Calculations on SbTe [#225] (NaCl-type starting structure) with MS2 (remark: doubtful: it includes the strain energy of another functional's geometry) yield a relative total energy (P3̄m1 phase taken as zero) of 101.7 meV atom⁻¹.

With GGA-PBEsol, we obtain for BeCd2MgSe4 [Pmm2] a calculated band gap E_g of 1.39 eV.

With HSE06@PBE, we obtain for SnSi₅C₆ [#156] a calculated band gap E_g of 1.60 eV.

With r²SCAN, we obtain for HgMnSi [F-43m] (on the lattice of AuMnSi) a DOS within ~0.2 eV of E_F of 0.309 states/eV per atom, a Fermi-surface average of v_F of 6.746 10⁵ m/s, a spin polarization ratio near the Fermi energy of -18.48 % and a maximum local spin moment of 4.186 Bohr magnetons.

Calculations on Ag₃Co₃Fe₂ [#99] (uniaxial strain ∥ [001]: -0.75%) with DFT-LDA yield a DOS within ~0.2 eV of E_F of 0.790 states/eV per atom, a maximum local spin moment of 2.739 Bohr magnetons, a strain energy of 0.190 meV atom⁻¹ and a σ (uniaxial, tension positive) of -0.579 GPa.

With GGA-PBEsol, we obtain for Co₆WTa [#187] (+1.5% biaxial strain parallel to (112̄0)) a strain along the (112̄0) plane normal of -1.027 %.

Calculations on AlRu [#198] with GGA-PBE (remark: doubtful: it includes the strain energy of another functional's geometry) yield a ΔE_f of -0.44 eV per atom. Experiment gives AlRu (Pm-3m) a formation enthalpy of -120 kJ/mol.

With GGA-PBE, we obtain for GaK₃Se₃ [#14] (ε_biax = -4.5% in the (010) plane, all other strains zero) (remark: doubtful) a reciprocal of the direction-averaged inverse hole effective mass of 2.595 m_0.

Calculations on Sb2Te3 [R-3m] with DFT-LDA (remark: without LO-TO splitting) yield a highest phonon wavenumber at q = 0 (without LO–TO splitting) of 167 1/cm. Experimentally, Sb2Te3 (R-3m) has a highest zone-centre phonon of 165 cm⁻¹ (rhombohedral, Raman spectroscopy).

Calculations on an ultrathin sheet of ScCl₃ (at the lattice parameters of FeCl₃) with DFT-LDA yield a reciprocal of the direction-averaged inverse hole effective mass of 0.594 m_0.

With GGA-PBE, we obtain for Ru2RhNiAl4 [R-3m] (-1% uniaxial strain along [0001]) a mean lateral strain ε_lat of 0.247 %.

With r²SCAN, we obtain for vacancy-ordered double perovskite TiCs₂Cl₆ (shear strain of +2.25% between the [110] and [001] directions) a calculated direct band gap of 2.713 eV.